According to SevenNet-l3i5 (machine-learned potential), Cs2HgSe2 (C2/m) (-1.2% biaxial strain in the (001) plane) has a volume of 45 Å³ per atom. In experiments on unstrained Cs2HgSe2 (Pbam), the volume is 39.83 Å³/atom (100 K, diffraction).
At the vdW-DF3-opt2 level, hexagonal CuLiSe (P63/mmc) shows a lowest optical phonon at the zone centre (negative if imaginary) of -65.57 cm⁻¹.